Q: What does r2SCAN ΔSCF give for an O atom (neighbours Zn at 1.98 Å (which has 4 O), Zn at 1.98 Å (4 O), In at 2.05 Å (4 O); 2.66 Å from the defect) at interstitial H (charge -1; as H on metal; nearest metals Ga at 1.6 Å, In at 2.3 Å, Zn at 2.7 Å, Ga at 3.0 Å and Ga at 3.0 Å) in amorphous InGaZnO4 with a low mass density of 4.75 g cm⁻³ (remark: not checked against measurements; a learned potential made the glass; usually not the lowest form at this charge; includes a lasting rearrangement of the glass; without the cell's charged background, about 0.2 eV higher per unit of positive charge)?
A: The ΔE_B(O 1s) with respect to the pristine-film O average is -0.90 eV.

Q: What does ωB97M-V//ωB97X-D3(BJ) give for the gas-phase ion-pair formation e⁻ + GeH2(OMe2) → GeH2⁻ + Me2O⁺ + e⁻ (remark: not checked against measurements)?
A: The thermochemical onset at 0 K is 9.40 eV.

Task: estimate the r2SCAN+rVV10 result for the reaction H2O(g) → OH* + H* (dissociative adsorption; OH goes to the Si atom and H to the Ge atom) at the two atoms of one dimer (bare Si and bare Ge) on clean Si(001)-2×1 (2.36 nm² cell).
Answer: O-Si bond length of the newly formed bond in the product 1.65 Å and H-Ge bond length of the newly formed bond in the product 1.53 Å

Q: What does hybrid DFT (HSE06) give for WC-type MoP (r2SCAN structure)?
A: The ρλ along the a axis at constant λ is 13.3 ×10⁻¹⁶ Ω m², the product of bulk resistivity and electron mean free path for current along c, with constant mean free path is 9.70 ×10⁻¹⁶ Ω m² and the resistivity-mean free path product ρλ in the constant-λ approximation (from the orientationally averaged conductivity) is 11.8 ×10⁻¹⁶ Ω m².

In the lab, LaI (P63/mmc) shows a = 3.929, c = 9.712 Å (diffraction).
Q: What does RPBE give for NiAs-type LaI (remark: the structure isn't fully relaxed; without dispersion, so weakly bound layers or chains may lie too far apart)?
A: The cell length a is 4.023 Å and the cell length c is 9.897 Å.

Task: estimate the rev-vdW-DF2 result for *CH3CH(CH3)O → *CH3C(CH3)O + *H over Ir(111) (remark: not checked against measurements).
Answer: reaction energy with each species adsorbed separately -0.27 eV

Task: estimate the r2SCAN + transition-state theory result for missing oxygen atom in amorphous In-Ga-Zn oxide with In, Ga and Zn in the atomic ratio 4:1:1 (174-atom sample no. 2) (remark: a learned potential made the glass; not checked against measurements; the highest saddle's energy is only estimated; corrected for the glass's own relaxation).
Answer: log10 defect diffusivity (cm²/s), 100 °C, E_F at conduction band minimum, trapping at q = 0 -21.9, log10 defect diffusivity (cm²/s), 200 °C, E_F at conduction band minimum, trapping at q = 0 -17.6, log10 defect diffusivity (cm²/s), 300 °C, E_F at conduction band minimum, trapping at q = 0 -14.8 and log10 defect diffusivity (cm²/s), 400 °C, E_F at conduction band minimum, trapping at q = 0 -12.9

Q: What does RPBE//rev-vdW-DF2 give for RuF5 on Ru/Si-terminated RuSi(110) (CsCl prototype) (remark: the same calculation in rev-vdW-DF2 missed its lab check; some starts fell apart, so it may be short-lived)?
A: The energy of adsorption (negative = exothermic) is -3.16 eV and the E_f [reference phases: Ru(s), HF(g), H2(g)] is 1.00 eV.

Task: estimate the r2SCAN+rVV10 result for SiCl4 adsorbed on Si(110)-(1×1)-H with monolayer H termination of the top Si atoms (coverage 0.80 per nm², intact).
Answer: deformation energy of the surface 0.00 eV, distortion energy of the adsorbate, E_dist,ads 0.00 eV, interaction energy of the deformed adsorbate and surface -0.30 eV, nonlocal correlation contribution to the adsorption energy (dispersion) -0.22 eV, zero-point energy change upon adsorption (ΔZPE) 0.01 eV and highest-frequency harmonic mode of the adsorbate 616 cm⁻¹

Q: What does DFT-PBEsol give for perovskite-phase SrTiO3 with Ca occupying 4 of the Sr sites in 8 formula units (one quasi-random cell, (001) film at -1% biaxial strain, space group Pm, pseudocubic axes a ≤ b) (remark: not checked against measurements; the perovskite cell's tilts and polarity may come from its cation order; for one orientation of the dopants; omits the quantum motion that keeps real SrTiO3 non-polar; includes local shifts around the defects)?
A: The mean Ti polar displacement ⟨u_a⟩ is 0.000 Å, the average polar shift of Ti in the b direction is 0.009 Å and the average polar displacement of Ti along c is 0.115 Å.

Q: What does r2SCAN+rVV10 give for a single CuInP2S6-type layer of CuInP2S6 (at -4% biaxial strain, uniform polarization reversal at fixed lattice, starting with the dipole pointing up, s is the path length over all atoms) (remark: not checked against measurements)?
A: The energy relative to the start at s = 0.24 Å is 15.9 meV per 10-atom cell, the energy relative to the start at s = 0.47 Å is 41.8 meV per 10-atom cell, the energy relative to the start at s = 0.71 Å is 62.4 meV per 10-atom cell, the energy relative to the start at s = 0.94 Å is 75.2 meV per 10-atom cell, the energy relative to the start at s = 1.17 Å is 83.8 meV per 10-atom cell and the energy relative to the start at s = 1.42 Å is 86.9 meV per 10-atom cell.

Task: estimate the PBE0-D3(BJ)//ωB97X-D3(BJ) result for the gas-phase dissociation TiF2(NMe2) → TiF(NMe2) + F (remark: not checked against measurements).
Answer: bond dissociation energy D_0 6.41 eV

Q: What does DFT (r2SCAN) give for the N-O pair (interstitial N and interstitial O) in Mo (Im-3m) (108-site supercell) (remark: not checked against measurements; the interaction reaches far, so further shells and periodic images may matter; only an order of magnitude, with no vibrational entropy)?
A: The common logarithm of the equilibrium pair formation constant at 100 °C (pairs over the product of unbound solutes, each normalised per host atom, at infinite dilution) is 7.8 and the common logarithm of the equilibrium pair formation constant at 400 °C (pairs over the product of unbound solutes, each normalised per host atom, at infinite dilution) is 4.5.

Task: estimate the scalar-relativistic MP2 result for an isolated neutral Rb–Cs atom pair (lowest electronic state found, relative to the separate atoms) (remark: not checked against measurements).
Answer: interaction energy ΔE_int at 2.6 Å 1.974 eV, interaction energy ΔE_int at 2.8 Å 1.088 eV, interaction energy ΔE_int at 3 Å 0.574 eV, interaction energy ΔE_int at 3.25 Å 0.189 eV, interaction energy ΔE_int at 3.5 Å -0.052 eV and interaction energy ΔE_int at 3.75 Å -0.052 eV

Q: What does transition-state theory on optB88-vdW//r2SCAN+rVV10 give for WCl5 adsorbed on a full inhibitor layer of acetic acid (bound by AcOH + OH* → C2H3O2* + H2O; 5.4 per nm²), less one molecule per cell, on a-Al2O3 slab with 7.2 surface OH per nm² (1.11 nm² cell) (remark: not checked against measurements; one patch of a glass that a learned potential made; the reference layer relaxed to a lower form; the slab has a lower form; with estimated vibrations)?
A: The Arrhenius activation energy of molecular desorption at 400 °C is 1.53 eV, the log10 k_des (k_des in s⁻¹) for desorption of the intact molecule at 250 °C is 3.3, the log10 k_des (k_des in s⁻¹) for desorption of the intact molecule at 400 °C is 6.7 and the log10 k_des (k_des in s⁻¹) for desorption of the intact molecule at 550 °C is 8.7.

Task: estimate the DFT (r2SCAN) result for As(i) in aluminum nitride (AlN) (remark: the guest may have taken a host atom's site; this charge state isn't settled).
Answer: distance between As and its nearest neighbor N in the +5 charge state 1.75 Å

Q: What does r2SCAN+rVV10 give for the reaction Si-O + H2O → Si-OH + H-O of one molecule with one Si-O bond in amorphous SiO2 (lowest found in a search over such bonds) (remark: this method missed its lab check on reaction energies; a learned potential made the glass)?
A: The E(product) − E(empty glass) − E(free molecule) is -0.89 eV.

Task: estimate the r2SCAN + T-matrix and Boltzmann transport result for Mo(In) in c-In2O3 (C2-symmetric In site, charge +3, no free-carrier scattering, 1e20 defects/cm³) (remark: this method missed its lab check on dopants that give free carriers; the defect's scattering is probably a little low).
Answer: average inverse phonon lifetime due to defects at 0.5 THz 0.077 ns⁻¹, average inverse phonon lifetime due to defects at 1 THz 1.1 ns⁻¹, average inverse phonon lifetime due to defects at 1.5 THz 5.6 ns⁻¹, average inverse phonon lifetime due to defects at 2 THz 20 ns⁻¹, average inverse phonon lifetime due to defects at 3 THz 110 ns⁻¹ and average inverse phonon lifetime due to defects at 4 THz 110 ns⁻¹

Q: What does HSE06-D3//r2SCAN+rVV10 give for the CHF3/Ge(100) adsorption system, bare p(2×2) substrate with buckled dimers (coverage 0.78 per nm², intact) (remark: the same calculation in r2SCAN+rVV10 missed its lab check)?
A: The adsorption energy, defined as E(adsorbate/surface) − E(surface) − E(free adsorbate) is -0.23 eV.

Task: estimate the ωB97M-V/SMD//B3LYP-D4 with 12 explicit outer waters result for aqueous-phase [Ru(C2H3O3)(H2O)4]2+ (octahedral, doublet, ligand bound by 1 alcohol OH and 1 carboxyl O, protonated at coordinated alcohol O; ligand, in any protonation state: glycolate).
Answer: total outer-water charge (IAO) 0.74 e

Task: estimate the a collision-limit estimate on r2SCAN-D4//PBE0-D3(BJ) result for the gas-phase reaction SnHI3 → SnI3 + H (remark: not checked against measurements).
Answer: maximum possible log10 k∞ at 200 °C, k∞ in s⁻¹ -10.4, maximum possible log10 k∞ at 300 °C, k∞ in s⁻¹ -5.7 and maximum possible log10 k∞ at 400 °C, k∞ in s⁻¹ -2.4

Q: What does DD-PBE0 on HSE06 geometries give for the V(Si)–F(C) center in 4H-SiC (4H polytype, charge 0, spin 1/2, on the hexagonal site of C and the quasi-cubic site of Si, about C1 symmetry, nucleus: C with 4 Si at 1.88 to 1.90 Å, 2.93 Å from the atom with the most spin)?
A: The ¹³C Fermi contact term a is 13.0 MHz, the ¹³C anisotropic hyperfine parameter b (A∥ = a + 2b) is 5.80 MHz and the Voronoi atomic spin population ρ is 0.049 electrons.

Task: estimate the rev-vdW-DF2 result for substitutional Ge at the Si site 2.5 Å below the Ni/Si-terminated NiSi(111) surface (axes b < a < c).
Answer: signed vertical distance of Ge above the clean slab's top atoms -2.43 Å, Ge displacement from the ideal lattice site 0.04 Å, distance between Ge and the closest Ni atom 2.30 Å, distance between Ge and the closest Si atom 2.70 Å, Bader charge on Ge 0.25 e and maximum displacement of the host atoms 0.12 Å

Task: estimate the RPBE//rev-vdW-DF2 result for bond scission in SiBrCl2* yielding SiCl2* + Br* on Si-terminated TiSi(210) (axes chosen so that b < c < a).
Answer: activation barrier relative to the adsorbed reactant 0.07 eV

Task: estimate the optB88-vdW//r2SCAN+rVV10 result for the reaction OH* + Hacac → acac* + H2O (Hacac = acetylacetone (enol)) on amorphous WO3 with 4.1 × 10¹⁴ OH/cm² (model of W native oxide) (1.46 nm² cell) (remark: r2SCAN+rVV10 missed its lab check on barriers; one patch of a glass that a learned potential made).
Answer: transition-state energy relative to the adsorbed state 1.36 eV and apparent barrier (transition state vs. separated reactants) 0.18 eV

Task: estimate the DFT (r2SCAN) result for Cl at the coincidence boundary between Ir (111) and Ti (0001) (most stable site, one solute atom per 1.02 nm², matched at 16:13 surface cells, rotated by 13.9°, Ti strained by 2.7% and 2.7%) (remark: an idealized interface, with no sites tried inside the Ti; the interface's composition is only metastable; a lower structure may exist; a lower, rearranged form isn't counted).
Answer: d_min(Cl-Ti) at the Cl solute 2.22 Å, d_min(Cl-Ir) at the Cl solute 2.28 Å, Bader charge of the Cl solute -0.76 e, μ_Hirshfeld(Cl solute) 0.00 Bohr magnetons and V_Voronoi of the Cl solute 15.0 Å3

Q: What does CCSD(T)//PBE0-D3(BJ) give for the gas-phase reaction [ScBr3]2 → 2 ScBr3 (remark: not checked against measurements)?
A: The dissociation enthalpy ΔH at 298 K is 209.0 kJ mol⁻¹.

Q: What does HISS give for Co(i) in baddeleyite-type HfO2 (net spin 1 μB at charge 0 and 0 μB at charge -1) (remark: a lower electronic state was found; such barriers missed their lab check, and real ones can be far lower)?
A: The classical barrier to electron trapping by the defect in charge state 0, from configuration-coordinate curves is 0.06 eV and the Marcus electron-capture barrier, q = 0 is 0.06 eV.

Task: estimate the DFT (r2SCAN) result for the Mg(Zr)–C(O) center in baddeleyite (ZrO2) (charge +4, at a 3-fold site of O, C1 symmetry, atom: the defect's C, with 3 O, 1 Mg and 2 Zr as neighbours).
Answer: highest local vibrational mode (LVM) frequency with only this atom allowed to move 1390 cm⁻¹, ν̃_E (intermediate-stiffness axis, all other atoms fixed) 1239 cm⁻¹ and ν̃_E (softest axis, all other atoms fixed) 716 cm⁻¹

Task: estimate the hybrid DFT (HSE06) result for Zn(Y) in YAG (Y3Al5O12) (No. 230) (remark: a lower state may be missing; the host's gap may be too narrow; not checked against measurements).
Answer: E(+1/+2) - E_VBM 0.45 eV, E_CBM - E(+1/+2) 5.85 eV, E(0/+1) - E_VBM 0.73 eV, E_CBM - E(0/+1) 5.57 eV, E(-1/0) - E_VBM 1.13 eV and E_CBM - E(-1/0) 5.16 eV

Q: What does HSE06-D3(BJ)//r2SCAN+rVV10 give for the reaction H* + H* → H2(g) (recombinative desorption) at neighbouring atoms of two dimers in one row (Si-H and Si-H) on otherwise clean Si(001)-2×1 with one P atom replacing the atom at the nearest equivalent top site not bonded to the site (2.36 nm² cell) (remark: r2SCAN+rVV10 missed its lab check on barriers; a bare dimer is flat rather than buckled in some state)?
A: The forward activation energy is 2.25 eV and the reverse activation energy from the adsorbed products is 0.16 eV.

Q: What does ωB97X-D3(BJ) give for gaseous PtCl4⁺ (doublet, rearranged, cation of: platinum tetrachloride) (remark: a ground state's spin is unsure)?
A: The minimum Pt-Cl distance is 2.131 Å.